First-principles data

At the r²SCAN level, 4H-BaO3Ru shows a bulk modulus K of 110 GPa. According to HSEsol, triclinic Sc12Se24Sr5Te (No. 1) has a density ρ of 4.45 g/cm³. According to r²SCAN, orthorhombic AuO2Pd (No. 47) has an atomic volume of 13.8 Å3/atom. At the r²SCAN level, Th2BeGa2Si3 (P63/mmc) shows a ΔHf of -0.41 eV/atom. At the r²SCAN level, trigonal LiScTe2 (No. 156) shows a bulk modulus K of 34 GPa. According to HSE06 with spin-orbit coupling where it matters, averaged at 300 K, over all directions, trigonal As2Mg2Sr (No. 164) has a HSE06 mean hole effective mass mh* of 0.59 mₑ. According to r²SCAN, monoclinic GeO6Zr2(010) (No. 13) has an ionization potential (IP) of 7.75 eV. At the r2SCAN+rVV10 level, Al3AsP2 (Cmc21) shows a density ρ of 2.86 g/cm³, an energy relative to competing phases of 7 meV/atom and an energy of cohesion of 4.26 eV/atom. In the lab, OsAs2 (Pnnm) shows a volume of 16.82 Å³/atom (diffraction). At the r²SCAN level, omeiite (OsAs2) (Pnnm) shows an atomic volume of 17.1 Å3/atom. According to r²SCAN, orthorhombic La2S2Se(100) (No. 62) has a r2SCAN-calculated energy of nondissociative adsorption of NH3 of -0.97 eV. At the r²SCAN level, BeIn2SiS4 (P-1) shows a ΔHf of -0.72 eV/atom. At the r2SCAN+rVV10 level, orthorhombic AlAs3HgSi(001) (No. 21) shows an ionization potential (IP) of 4.95 eV. At the r2SCAN+rVV10 level, hexagonal Na3S2Se(10-10) (No. 189) shows a γ_surf of 0.53 J m-2. According to r2SCAN+rVV10, TlAgHg2S4 (Pmn21) has a ΔHf of -0.20 eV/atom. At the r2SCAN+U level, orthorhombic O8P2V3 (No. 53) shows a calculated bandgap of 2.70 eV. At the the study of doping limits (r2SCAN, against HSE06's band edges) level, CsLuO2 (P63/mmc) shows a p-type pinning energy relative to the VBM of 0.24 eV and an n-type pinning energy below the CBM of 1.21 eV. Experimentally, BaSi2 (orthorhombic BaSi2 type, Pnma) has a band gap of 1.3 eV (300 K, indirect). At the HSE06 level, EuGe2-type BaSi2 shows a calculated bandgap of 0.00 eV. At the r²SCAN level, hexagonal AsPSc2 (No. 194) shows an elastic shear modulus of 65 GPa and a Young's modulus of 160 GPa. According to r2SCAN+rVV10, CaSnF6 (P42/mcm) has a CB to CB+1 separation ΔE at the CBM k-point of 1.16 eV, a smallest energy separation to the next band among states near the valence band maximum of 0.00 eV, a lowest hole effective mass in any crystal direction of 1.67 mₑ, a highest hole effective mass in any crystal direction of 9.88 mₑ, an energy separation between the VBM and the opposite-spin valence band edge of 0.00 eV and a vertical energy spacing from the valence band edge to the next band below of 0.05 eV. According to r2SCAN+U, monoclinic Mn2Na2O7Si2 (No. 14) has a calculated minimum vertical gap between the valence and conduction bands of 2.92 eV. According to r²SCAN, the (411) surface of Pt8Ge (I4/mmm) has a γ_surf of 1.66 J m-2. At the r2SCAN+rVV10 level, tetragonal Li2SnTe4Zn (No. 82) shows a density ρ of 4.75 g/cm³, an energy relative to competing phases of 2 meV/atom and an energy of cohesion of 2.95 eV/atom. At the r2SCAN+rVV10 level, orthorhombic Al2Cu2HgTe5 (No. 20) shows a density ρ of 5.95 g/cm³, an energy relative to competing phases of 6 meV/atom and an energy of cohesion of 3.23 eV/atom. At the HSE06 level, tetragonal CrO4Sc (No. 141) shows an atomic volume of 11.6 Å3/atom. According to r2SCAN+U+rVV10, monoclinic Cu2O7Si3 (No. 11) has a ⟨γ⟩_Wulff of 0.55 J m-2, a percentage of total facet area from the dominant form in the equilibrium morphology of 74 %, a flatness of the minimum-surface-energy crystal shape of 5.84, an elongation of the equilibrium morphology of 1.02, a sphericity of the equilibrium crystal shape of 0.58 and an E_form (5 nm NP) of -2.286 eV/atom. At the PBEsol level, hexagonal Se4V3 (No. 176) shows a magnetic moment per atom of 0.00 μB per atom. According to HSE06, tetragonal FNaO4Sr4 (No. 87) has a calculated bandgap of 4.98 eV. At the r²SCAN level, monoclinic C32EuN32Ni8Zn7 (No. 5) (remark: the magnetic order is undecided) shows a largest site-resolved magnetic moment of 6.63 μ_B, a magnetization of 0.06 T and an energy advantage of parallel spin alignment over the best alternative arrangement of 0.0 meV per magnetic atom. At the HSE06 level, monoclinic MgO6Sm2Zr (No. 14) (remark: without LO-TO splitting) shows an ω_max(Γ) of 687 cm-1. According to r2SCAN+rVV10, monoclinic Ag2Cl8MgSn2 (No. 5) has a ΔHf of -1.26 eV/atom. According to HSE06, monoclinic GaKSe2 (No. 15) has a calculated minimum vertical gap between the valence and conduction bands of 2.88 eV and a calculated band gap including spin-orbit coupling of 2.82 eV. At the DD-RSH-CAM with spin-orbit coupling level, hexagonal BBiO5Ra (No. 190) shows a calculated bandgap of 4.86 eV.